Calculated properties

According to RPBE, the (001) surface of Sr (Fm-3m) (15.0 Å film) has a calculated band gap of 0.00 eV. When bulk Sr (fcc, Fm-3m) is measured, the band gap is 0 eV (a metal, no gap).
According to HSE06 hybrid DFT, a nanosheet of SnSSe (P3m1) (4 layers thick) has a calculated band gap of 1.43 eV. Experimentally, SnSSe (alloy, P-3m1) has a band gap of 1.59 eV (nanostructure, diffuse reflectance).
According to HSE06 hybrid DFT, high quartz (silicon dioxide) has a calculated band gap of 7.51 eV. In experiments on SiO2 (quartz, P3121), the band gap is 9.0 eV (approximate).
At the r2SCAN meta-GGA level, rock-salt CaSe (Fm-3m) shows a calculated band gap of 2.53 eV. Experiment gives CaSe (Fm-3m) a band gap of 3.85 eV.
According to HSEsol, ordered Cd₀.₆Zn₀.₄S₀.₆Te₀.₁Se₀.₃ (P1) has a calculated band gap of 1.93 eV.
At the vdW-DF-cx level, ordered Cs₀.₅Na₀.₅F (R3̄m) shows a calculated band gap of 5.60 eV.
According to HSE06@PBE, ordered CdSe₀.₅S₀.₅ (R3m) has a calculated band gap of 1.42 eV.
At the PBE+D3(BJ) level, cesium hexafluorobismuthate (CsBiF₆) (R3̄) shows a calculated band gap of 2.75 eV.
According to DFT (PBE), Pb₆S₅Se (C2/m) has a calculated band gap of 0.24 eV.
According to PBE0@PBE, the (010) surface of In2GaPAs2 (Cm) (8.3 Å film) has a calculated band gap of 2.46 eV.
According to vdW-DF2, Ag4I3Br (Pm-3m) has a calculated band gap of 0.80 eV.
According to PBE0@PBE, a nanosheet of ordered GaTe₀.₅Se₀.₅ has a calculated band gap of 2.67 eV.